Simulation summary

With DFT (r2SCAN), we obtain for rock-salt TiN (Fm-3m) a density of states within about 0.4 eV of the Fermi energy of 0.407 states/eV per atom, an isotropically averaged Drude plasma energy of 7.869 eV and an orientation-averaged ρλ product of 5.987 10⁻¹⁶ Ω m². Experimentally, it has a plasma energy of 7 eV.
Calculations on orthorhombic MgScB$_4$ (Pmmm, No. 47) with DFT (LDA) yield a density of states within about 0.4 eV of the Fermi energy of 0.203 states/eV per atom and a formation energy referenced to the P6/mmm phases of MgB$_2$ and ScB$_2$ of -5.484 meV atom⁻¹.
Calculations on L12 Ti$_3$Al (Pm-3m, No. 221) with DFT (PBE) yield a density of states within about 0.4 eV of the Fermi energy of 1.183 states/eV per atom and a mixing enthalpy (reference states: Al and Ti, both in space group Fm-3m) of -309.3 meV atom⁻¹.
Calculations on AlB2-type MgB2 (P6/mmm) with MS2 yield a density of states within about 0.4 eV of the Fermi energy of 0.218 states/eV per atom.
Calculations on trigonal LiMg$_2$Ag$_3$ (P-3m1, No. 164) with LAK yield a density of states within about 0.4 eV of the Fermi energy of 0.284 states/eV per atom.
With WC, we obtain for cubic ordered Mo$_{0.25}$W$_{0.75}$ (Fm-3m, No. 225) a density of states within about 0.4 eV of the Fermi energy of 0.532 states/eV per atom.
Calculations on cubic Nb$_6$SnSb (Pm-3, No. 200) with DFT (PBEsol) (remark: doubtful) yield a density of states within about 0.4 eV of the Fermi energy of 0.814 states/eV per atom.
With r2SCAN+rVV10, we obtain for L10 PdAu (P4/mmm, No. 123) (remark: doubtful) a density of states within about 0.4 eV of the Fermi energy of 0.651 states/eV per atom.
With DFT (r2SCAN), we obtain for AlB2-type NbB$_2$ (P6/mmm, No. 191) (remark: doubtful) a density of states within about 0.4 eV of the Fermi energy of 0.300 states/eV per atom.
With DFT (PBEsol), we obtain for rock-salt ZrN (Fm-3m) a density of states within about 0.4 eV of the Fermi energy of 0.324 states/eV per atom, a Voigt–Reuss–Hill shear modulus of 162.0 GPa, an isotropic Young's modulus in the Voigt–Reuss–Hill (VRH) scheme of 405.1 GPa, an elastic stiffness constant C$_{11}$ of 599.8 GPa, an elastic stiffness constant C$_{12}$ of 105.6 GPa and an elastic stiffness constant C$_{44}$ of 121.4 GPa. Measurements on it find a shear modulus of 159 GPa (NaCl type), a Young's modulus of 510 GPa (fcc), a C11 of 471 GPa (295 K, neutron scattering), a C12 of 88 GPa (295 K, neutron scattering) and a C44 of 138 GPa (rock salt).
With DFT (r2SCAN), we obtain for tetragonal Ti$_2$CN (P4/nmm, No. 129) (2:2 superlattice) a density of states within about 0.4 eV of the Fermi energy of 0.267 states/eV per atom.
With DFT (PBEsol), we obtain for fcc Ir (Fm-3m, No. 225) a density of states within about 0.4 eV of the Fermi energy of 0.942 states/eV per atom, a Voigt–Reuss–Hill shear modulus of 243.4 GPa, an isotropic Young's modulus in the Voigt–Reuss–Hill (VRH) scheme of 604.8 GPa, an elastic stiffness constant C$_{11}$ of 651.8 GPa, an elastic stiffness constant C$_{12}$ of 260.9 GPa and an elastic stiffness constant C$_{44}$ of 281.9 GPa. Experiment gives it a shear modulus of 209.7 GPa, a Young's modulus of 527 GPa (dynamic), a C11 of 580 GPa (single crystal, 300 K), a C12 of 242 GPa (fcc, 298 K) and a C44 of 256 GPa (single crystal, 300 K).
Calculations on tetragonal IrRhAl$_2$ (P4/mmm, No. 123) with DFT (PBEsol) (remark: doubtful) yield a density of states within about 0.4 eV of the Fermi energy of 0.273 states/eV per atom.
With DFT (PBEsol), we obtain for cubic ordered YSe$_{0.25}$S$_{0.75}$ (Pm-3m, No. 221) a density of states within about 0.4 eV of the Fermi energy of 0.427 states/eV per atom, a Voigt–Reuss–Hill shear modulus of 43.73 GPa, an isotropic Young's modulus in the Voigt–Reuss–Hill (VRH) scheme of 114.5 GPa, a frequency of the highest optical mode at Γ in the computed cell of 280.9 cm⁻¹, a formation energy referenced to the Fm-3m phases of YS and YSe of 19.48 meV atom⁻¹ and a Poisson's ratio (Voigt–Reuss–Hill average) of 0.309.
Calculations on gersdorffite-P213 (NiAsS) with DFT (LDA) yield a density of states within about 0.4 eV of the Fermi energy of 0.481 states/eV per atom.
With rev-vdW-DF2, we obtain for body-centered cubic W a density of states within about 0.4 eV of the Fermi energy of 0.502 states/eV per atom.
Calculations on D0c Pt$_3$Al (using the Pt$_3$Ga cell parameters) with DFT (PBEsol) yield a density of states within about 0.4 eV of the Fermi energy of 0.526 states/eV per atom.
With DFT (PBEsol), we obtain for tetragonal TaW (P4/mmm, No. 123) (3:3 superlattice) a density of states within about 0.4 eV of the Fermi energy of 0.658 states/eV per atom, an isotropically averaged Drude plasma energy of 7.013 eV, an ab-plane unscreened plasma frequency of 7.397 eV, a Drude ħω_p (c-axis component) of 6.175 eV, an orientation-averaged ρλ product of 7.031 10⁻¹⁶ Ω m² and an in-plane ρ$_0$ × λ (⊥ c) of 6.262 10⁻¹⁶ Ω m².
Calculations on cubic La$_3$LuS$_4$ (Pm-3m, No. 221) with DFT (PBE) yield a density of states within about 0.4 eV of the Fermi energy of 0.479 states/eV per atom and a formation energy referenced to the Fm-3m phases of LaS and LuS of 72.79 meV atom⁻¹.
Calculations on Si3C (P-4m2) with DFT (LDA) yield a density of states within about 0.4 eV of the Fermi energy of 0.141 states/eV per atom.
With DFT (PBEsol), we obtain for RuOsSi2 (P4/mmm) a density of states within about 0.4 eV of the Fermi energy of 0.151 states/eV per atom, a Voigt–Reuss–Hill shear modulus of 128.9 GPa, an isotropic Young's modulus in the Voigt–Reuss–Hill (VRH) scheme of 337.8 GPa, a frequency of the highest optical mode at Γ in the computed cell of 333.3 cm⁻¹, a formation energy referenced to the Pm-3m phases of OsSi and RuSi of 2.932 meV atom⁻¹ and a Poisson's ratio (Voigt–Reuss–Hill average) of 0.310.
With vdW-DF, we obtain for B2 TiRu (Pm-3m, No. 221) a density of states within about 0.4 eV of the Fermi energy of 0.327 states/eV per atom.
With r2SCAN+rVV10, we obtain for TaTiAl6 (Cmmm) a density of states within about 0.4 eV of the Fermi energy of 0.287 states/eV per atom.
With PBEsol+SOC, we obtain for HfNbC2 (P4/nmm) (2 + 2 superlattice) a density of states within about 0.4 eV of the Fermi energy of 0.306 states/eV per atom.